Simulation summary

| compound | symmetry | method | remark | static dielectric constant | observed |
|---|---|---|---|---|---|
| CuF₇Ru | Imma, #74 | r2SCAN and HSE06 | - | 5 | - |
| AlHfIrMg | F4̄3m, #216 | r2SCAN | - | 33 | - |
| As₃Ge₂Si | C2/m, #12 | r2SCAN and r2SCAN+rVV10 | - | 12 | - |
| elpasolite Cs2NaYF6 | Fm-3m | r2SCAN | - | 8 | - |
| Cs₂Pd₃S₄ | Fmmm, #69 | r2SCAN and r2SCAN+rVV10 | - | 9 | Cs2Pd3S4 (C2/m): static permittivity 8 (approximate value) |
| CuMg14AlO16 | Pmmm | r2SCAN | - | 22 | - |
| BiLa₂O₅ | C2, #5 | r2SCAN | - | 21 | - |
| FeNiO₁₂Ta₄ | Cmmm, #65 | r2SCAN+U and HSE06 | - | 31 | - |
| Al3Te3I | Pnma | r2SCAN and r2SCAN+rVV10 | - | 8 | - |
| Eu₂O₇Sn₂ pyrochlore | - | r2SCAN and HSE06 | - | 14 | - |
| Ba₃F₂O₅Sc₂ | I4/mmm, #139 | r2SCAN | - | 19 | - |
| LaMo₂O₈Rb | P4/nnc, #126 | r2SCAN | - | 10 | - |
| vacancy-ordered double perovskite Cs2WCl6 | Fm-3m | r2SCAN+U+rVV10 and HSE06 | - | 5 | - |
| CuO₁₂V₅ | C2, #5 | PBEsol+U | - | 15 | - |
| AgBiS₄Sn | Imma, #74 | r2SCAN and r2SCAN+rVV10 | - | 22 | - |
| ZrS2 | P63mc | r2SCAN and r2SCAN+rVV10 | - | 30 | ZrS2 (CdI2 type, P-3m1): static permittivity 34.5 (in the basal plane, 298 K, infrared reflectance) |
| CaO2 | C2/c | r2SCAN | - | 8 | - |
| AuRhS₂ | R3̄m, #166 | r2SCAN | - | 13 | - |
| CaO₄Sb₂ | C2/m, #12 | r2SCAN and r2SCAN+rVV10 | - | 14 | - |
| GdBi2O4Br | P4/mmm | r2SCAN and HSE06 | - | 25 | - |
| Na3LiWO5 | P-1 | r2SCAN | - | 11 | - |
| inverse spinel Zn2SnO4 | Imma | r2SCAN | - | 11 | - |
| CaAgF5 | P-1 | r2SCAN and HSE06 | has imaginary modes | 6 | - |
| Pb2Bi2Se5 | P-3m1 | r2SCAN and r2SCAN+rVV10 | - | 77 | - |
| Cu2As4S3Cl2 | P21/m | r2SCAN and r2SCAN+rVV10 | - | 9 | - |
| Nd(HCO2)3 | R3m | r2SCAN | - | 7 | - |
| MgF2 | I41/amd | r2SCAN | - | 4 | MgF2 (P42/mnm): static permittivity 5.289 (powder, 300 K, capacitance at 1 kHz) |
| F₄GeMg | C2, #5 | r2SCAN and r2SCAN+rVV10 | - | 6 | - |
| Ca₅O₆Sr | C2/m, #12 | r2SCAN | - | 15 | - |
| half-Heusler FeNbSb | - | r2SCAN | - | 41 | - |
| AgKSe | P4/nmm, #129 | r2SCAN and r2SCAN+rVV10 | - | 12 | - |
| BaCuSF | P4/nmm | r2SCAN | - | 13 | - |